Computed values

manganese(II) metasilicate (MnSiO3) [R-3], biaxially strained by +1.6% in the (0001) plane by MACE-MPA-0 (machine-learned potential) (remark: without LO-TO splitting) -> highest optical phonon frequency at Γ 728 cm-1
CuPt-ordered Ga2PAs [R3m] by PET-OMAD-S (machine-learned potential) (remark: without LO-TO splitting) -> highest optical phonon frequency at Γ 347 cm-1
Mo2Cr3Fe [R-3m], at 4 GPa by PET-OMat-S (machine-learned potential) (remark: without LO-TO splitting) -> highest optical phonon frequency at Γ 390 cm-1
LuBiO4 [C2/c], using the ScBiO4 cell parameters by PBEsol (remark: without LO-TO splitting) -> highest optical phonon frequency at Γ 670 cm-1
MgIr2Sn2 [P-3m1], (11-20) plane strained biaxially by +1.5%, remaining dimensions unchanged by r2SCAN (remark: without LO-TO splitting) -> highest optical phonon frequency at Γ 285 cm-1
In2BP3 [I-4m2], biaxially strained by -2.4% in the (001) plane by PBEsol (remark: without LO-TO splitting) -> highest optical phonon frequency at Γ 620 cm-1
GeSc2Se4 [R3m] by rVV10 (remark: without LO-TO splitting) -> highest optical phonon frequency at Γ 273 cm-1
B2Al2N3As [Cmm2] by HISS (remark: without LO-TO splitting) -> highest optical phonon frequency at Γ 977 cm-1
KBr2 [C2/m], biaxially strained by +4.5% in the (100) plane by r2SCAN (remark: without LO-TO splitting) -> highest optical phonon frequency at Γ 198 cm-1
ordered Ba0.5Sr0.5Ge2As2 [P2/m] by r2SCAN+rVV10 (remark: without LO-TO splitting) -> highest optical phonon frequency at Γ 219 cm-1
Rb2InBiIBr5 [P1], on the lattice of K2InBiIBr5 by r2SCAN (remark: without LO-TO splitting) -> highest optical phonon frequency at Γ 149 cm-1
Zr3S5Te [P3m1], uniaxial strain ∥ [11-20]: +1.5% by rVV10 (remark: without LO-TO splitting) -> highest optical phonon frequency at Γ 318 cm-1
ordered PbHg2Se1.5S1.5 [P1], biaxially strained by +2% in the (001) plane by r2SCAN (remark: without LO-TO splitting) -> highest optical phonon frequency at Γ 264 cm-1
RbLiHgF6 [P312] by HISS (remark: doubtful: the run may have ended in a false, metastable or unconverged electronic or spin state; without LO-TO splitting) -> highest optical phonon frequency at Γ 1209 cm-1
Pb2Zn3S2Te3 [R3m] by r2SCAN (remark: without LO-TO splitting) -> highest optical phonon frequency at Γ 291 cm-1
NaZnP [P6_3/mmc] by MACE-MPA-0 (machine-learned potential) (remark: without LO-TO splitting) -> highest optical phonon frequency at Γ 311 cm-1
Zr2FeIn [P4/mmm] by PBEsol (remark: without LO-TO splitting) -> highest optical phonon frequency at Γ 202 cm-1
barium hexafluorostannate (BaSnF6) [Fm-3m], (001) plane strained biaxially by +1.6%, remaining dimensions unchanged by PBEsol (remark: without LO-TO splitting) -> highest optical phonon frequency at Γ 565 cm-1
LaTi2Ir3 [P4/mmm] by SevenNet-l3i5 (machine-learned potential) (remark: without LO-TO splitting) -> highest optical phonon frequency at Γ 265 cm-1
Ag2ZnPbS4 [I-4], -0.5% biaxial strain in the (001) plane by r2SCAN (remark: without LO-TO splitting) -> highest optical phonon frequency at Γ 297 cm-1
Cd3ZnSe3Te [Cm] by Stillinger-Weber (force field) (remark: without LO-TO splitting) -> highest optical phonon frequency at Γ 298 cm-1
TaNiCo4 [F-43m] by PBEsol (remark: without LO-TO splitting) -> highest optical phonon frequency at Γ 426 cm-1
Si5C [P3m1], biaxially strained by -0.8% in the (0001) plane by PBEsol (remark: without LO-TO splitting) -> highest optical phonon frequency at Γ 716 cm-1
wurtzite zinc monoxide by HSE06 (remark: without LO-TO splitting) -> highest optical phonon frequency at Γ 549 cm-1; vs measured: highest zone-centre phonon 551.7 cm⁻¹ (single crystal, 10 K, inelastic neutron scattering)